First-principles data

With MACE-MPA-0 (machine-learned potential), we obtain for CdKO$_2$Rb (I4mm) a bulk modulus of 24 GPa. With DFT-PBEsol, we obtain for PbSiSn$_2$ (C2) a density of states within about 0.2 eV of the Fermi level of 0.092 states/eV per atom, a shear modulus (Hill average) of 21.72 GPa, a Young's modulus (Hill average) of 56.09 GPa, a Poisson's ratio (Hill average) of 0.291, a longitudinal speed of sound in a polycrystal of 3.463 km/s and a transverse speed of sound in a polycrystal of 1.879 km/s. With BEEF-vdW, we obtain for OSeTi$_2$ (P$\bar{6}$2m) a density of states within about 0.4 eV of the Fermi level of 0.338 states/eV per atom. Calculations on Li2Au2SnPbO4 (C2) with DFT-r2SCAN yield a mean electron mass of 0.41 m_e. Calculations on NbW2Mo3 (Amm2) with DFT (LDA) yield a volume of 16 Å³/atom. Calculations on AuGaNi$_2$ (P4/mmm) (-1.2% biaxial strain in the (001) plane) with HSE12s yield a density of states within about 0.2 eV of the Fermi level of 0.189 states/eV per atom, a mean Fermi velocity of 4.571 10⁵ m/s, an energy relative to the unstrained cell of 2.112 meV/atom and a mean in-plane stress, positive in tension of -2.443 GPa. With MS2, we obtain for PbAg2Se2 (I4/mmm) a volume of 22 Å³/atom. With HSE12s, we obtain for LiZrRhPb (F-43m) a calculated smallest direct gap of 2.091 eV. Calculations on Cu$_8$Ni (I4/mmm) with GFN1-xTB (tight binding) yield a lowest optical phonon at the zone centre (negative if imaginary) of 86.11 cm⁻¹. Calculations on NaGaS2 (P-3m1) with DFT-r2SCAN yield an energy of formation of -1.0 eV/atom. With DFT-HSE06, we obtain for Sn5PbSi4Ge2 (P1) a calculated band gap of 0.4 eV. With DFT-PBEsol, we obtain for Al$_3$MoTi$_4$ (I4/mmm) a volume of 16 Å³/atom. With BLYP, we obtain for HgMg$_2$Sn (Fm$\bar{3}$m) a calculated band gap of 0.0 eV. With MS2, we obtain for Au$_3$Rh (Pm$\bar{3}$m) a density of states within about 0.4 eV of the Fermi level of 0.977 states/eV per atom. With DFT-r2SCAN, we obtain for Li2AlGaI8 (C2) a lattice constant a of 9.283 Å, a lattice constant b of 11.50 Å, a lattice constant c of 9.284 Å, a density of 3.773 g/cm³, a mean distance to the nearest neighbour of 2.601 Å and a β of the conventional cell of 90.00 °. With rev-vdW-DF2, we obtain for BaCuGe$_3$ (I4mm) an energy of formation of -0.4 eV/atom. With DFT-PBEsol, we obtain for KGaSnS4 (I-4) (+1.5% biaxial strain in the (001) plane) a volume of 28 Å³/atom. Calculations on NaCaScF$_{6}$ (P3, no. 143) with DFT-PBEsol (remark: without LO-TO splitting) yield a top optical phonon of 443 cm-1. Calculations on Ni5Sn (Cmmm) with DFT-HSE06 yield an energy of formation of 0.0 eV/atom. Calculations on Al$_3$CoNiRu (P4mm) (-2% biaxial strain in the (001) plane) with PET-OMat-S (machine-learned potential) yield a volume of 12 Å³/atom. With DFT-HSE06, we obtain for Ca$_2$GeS$_4$Sn (P2/m) (on the lattice of Ca2SnGeSe4) a calculated band gap of 1.9 eV. Calculations on Cs2AuBr (R-3m) with DFT-r2SCAN yield a lowest optical phonon at the zone centre (negative if imaginary) of 43.71 cm⁻¹. With DFT-r2SCAN, we obtain for MgTe (R3m) a calculated smallest direct gap of 3.140 eV. As measured, MgTe (F-43m) has a band gap of 3.5 eV (quoted in the Experimental column of Table 1). Calculations on MgNa$_2$Se$_4$Si (I$\bar{4}$2m) with PBEsol+D4 yield an elastic Debye temperature of 229.4 K.